* orthorhombic PtSi: BEEF-vdW density of states N(E) averaged over approximately E_F ± 0.4 eV 0.255 states/eV per atom
* ordered Cd0.75Zn0.25S0.75Te0.25 (space group P3m1, trigonal), (11-20) slab, 10.3 Å film: GGA-PBEsol electron affinity (EA) 4.12 eV
* GeNiO3 (space group R-3, rhombohedral), (0001) slab, 4.5 Å film: HISS ionization potential 7.33 eV
* BrCdF2Tl (space group P4mm, tetragonal): HSE calculated band gap 3.78 eV
* CrAl7 (space group Fm-3m), neutral Al-on-Cr antisite, 32-atom cell: GGA-PBEsol density of states N(E) averaged over approximately E_F ± 0.4 eV 0.480 states/eV per atom, spin polarization near the Fermi level -3.83 %, total spin magnetic moment of the cell 8.747 μB, maximum spin magnetic moment on a single atom 2.639 μB
* GeS3Sc6Se2 (space group C2/m, monoclinic): PET-OMat-S (machine-learned potential) cell volume per atom 19.3 Å³/atom
* CHf3N6Zr4 (space group P1, triclinic), neutral vacant nitrogen site (site 2 of 6), 28-atom cell: r²SCAN mean radial shift ⟨Δr⟩ of the defect's first neighbours (negative if inward) 0.050 Å, max. displacement of host atoms 0.077 Å
* O3Sr (space group Aea2, orthorhombic), (1 0 0) slab, 11.7 Å film: GGA-PBEsol calculated band gap 2.22 eV
* As2BiSr5 (space group Fmmm, orthorhombic), germanium on the arsenic site, 1 in 8: GGA-PBEsol density of states N(E) averaged over approximately E_F ± 0.4 eV 0.319 states/eV per atom
* ordered Y3Sc0.5In0.5N4 (space group P2/m, monoclinic), oxygen on the nitrogen site (site 3 of 4), 1 in 16: GGA-PBEsol energy of substitution -3.12 eV
* Al5Ni4Ta (space group P4/mmm, tetragonal), (1 1 0) slab, 4.0 Å film: r²SCAN (remark: doubtful) density of states N(E) averaged over approximately E_F ± 0.2 eV 0.540 states/eV per atom
* MgNi2Sc3 (space group P4/mmm, tetragonal), (1 1 0) slab, 8.9 Å film: PET-OMat-S (machine-learned potential) surface energy γ 1.07 J/m2
* C3MnSc3 (space group Cmcm, orthorhombic), (0 0 1) slab, 11.7 Å film: HSE (remark: doubtful: it includes the strain energy of another functional's geometry) surface energy γ 1.43 J/m2
* Al2As5BIn2 (space group Cm, monoclinic): PET-OMat-S+D3(BJ) (machine-learned potential) cell volume per atom 22.7 Å³/atom
* As2In2ORb2 (space group C2/m, monoclinic), (0 1 0) slab, 4.3 Å film: HSE surface energy γ 0.43 J/m2
* In3Ga2Sb5 (space group Cm), neutral Sb vacancy (next to 1 Ga and 3 In), 30-atom cell, from the pure elements: GGA-PBEsol formation enthalpy 2.21 eV
* F2OTe (space group Pca2_1, orthorhombic): HSE06+D3(BJ) calculated largest gap near E_F 4.729 eV, calculated E_LUMO − E_HOMO 4.729 eV
* LiPtSn (space group F-43m, cubic): HSE12s calculated band gap 0.00 eV
* As2In7P2Sb3 (space group Cm, monoclinic), bismuth on the arsenic site (site 2 of 2), 1 in 6: MS1 (remark: doubtful: it includes the strain energy of another functional's geometry) energy of substitution 0.64 eV
* Sr2SnO4 (space group Cmce), V substituting for Sr, 8.33% V: DD-PBE0 (remark: doubtful) calculated largest gap near E_F 3.139 eV; vs measured: undoped Sr2SnO4 (Cmce): optical gap 4.6 eV (roughly, at an unstated temperature, by optical absorption)
* Au4Ca5Pd (space group P4/mmm, tetragonal): PET-OMAD-S (machine-learned potential) cell volume per atom 22.4 Å³/atom
* Ag3Al2Zn4 (space group C2/m, monoclinic), neutral vacant silver site (next to 2 Ag, 4 Al and 6 Zn), 36-atom cell, from the pure elements: GGA-PBEsol formation enthalpy 0.71 eV
* MgSc2O (space group R3m), (11-20) surface, 9.6 Å film: optB86b-vdW electron work function 3.31 eV
* Ba2CoN2 (space group C2/m), (010) surface, 11.2 Å film: r²SCAN surface energy γ 0.49 J/m2
* Ag8GaZn2 (space group C2/m, monoclinic), (0 0 1) slab, 12.2 Å film: HSE calculated band gap 0.00 eV
* ordered Hf0.5Zr0.5VS4 (space group C2/m, monoclinic), 2D sheet, 2 layers: rVV10 density of states N(E) averaged over approximately E_F ± 0.2 eV 0.318 states/eV per atom, spin polarization near the Fermi level 99.32 %, maximum spin magnetic moment on a single atom 0.999 μB
* ordered Ga0.4Al0.6Sb0.8P0.2 (space group Cm, monoclinic): r²SCAN electron effective mass m* 0.21 mₑ
* LaYSc2O6 (space group Pmn21), neutral Sc-on-Y antisite, 40-atom cell, from the pure elements: GGA-PBEsol formation enthalpy 0.78 eV
* F6Mg2Sr (space group P-31m, trigonal), (10-11) slab, 13.6 Å film: GGA-PBEsol ionization potential 8.06 eV
* Co4NbRh (space group F-43m, cubic), neutral vacant cobalt site, 24-atom cell: r²SCAN density of states N(E) averaged over approximately E_F ± 0.4 eV 0.947 states/eV per atom, spin polarization near the Fermi level -53.23 %, total spin magnetic moment of the cell 26.25 μB, maximum spin magnetic moment on a single atom 1.890 μB
* Pd2Si2Zr (space group I4/mmm, tetragonal): MACE-MPA-0 (machine-learned potential) cell volume per atom 15.8 Å³/atom
* HfS2SnTe2 (space group P-3m1, trigonal), neutral tin on the tellurium site, 24-atom cell: HSEsol density of states N(E) averaged over approximately E_F ± 0.4 eV 0.392 states/eV per atom